Simulation summary

Within DD-r²SCANH, C₃H₉ClSn (space group P2₁/m) (at 1 GPa) is found to have a calculated direct gap E_g,dir of 8.028 eV.
In the lab, C4H10N2O4 (P212121) at ambient pressure shows an optical gap of 5.1 eV (single crystal, UV-vis absorbance and diffuse reflectance edge). C4H10N2O4 (space group P212121) (at 4 GPa) was studied in DD-r²SCANH, where its calculated direct gap E_g,dir equals 8.968 eV.
NaAu₃ZrTe₄ (space group P-42m) was studied in HSE06, where its calculated direct gap E_g,dir equals 1.385 eV and its directionally averaged hole effective mass (harmonic mean) equals 0.517 m_e.
HgAl2Po4 (space group I-4) (+1% biaxial strain in the (001) plane) was studied in HSE06, where its calculated direct gap E_g,dir equals 0.851 eV, its energy relative to the unstrained structure equals 0.675 meV atom⁻¹ and its average in-plane normal stress (+ tensile, − compressive) equals 0.317 GPa.
When TeO2 (Pbca) is measured, the optical gap is 3.7 eV (optical absorption). beta-tellurium(IV) oxide (space group Pbca) was studied in HSE06+D3, where its calculated direct gap E_g,dir equals 3.453 eV.
SrMg₅Se₆ (space group C2/m) was studied in PBEsol, where its calculated direct gap E_g,dir equals 2.189 eV.
Within HSE06+D3(BJ), C₁₆H₁₂N₈Te₂ (space group P-1) is found to have a calculated direct gap E_g,dir of 2.747 eV.
Within HSE06, Pb₂Te₃ (space group P1) is found to have a calculated direct gap E_g,dir of 1.236 eV.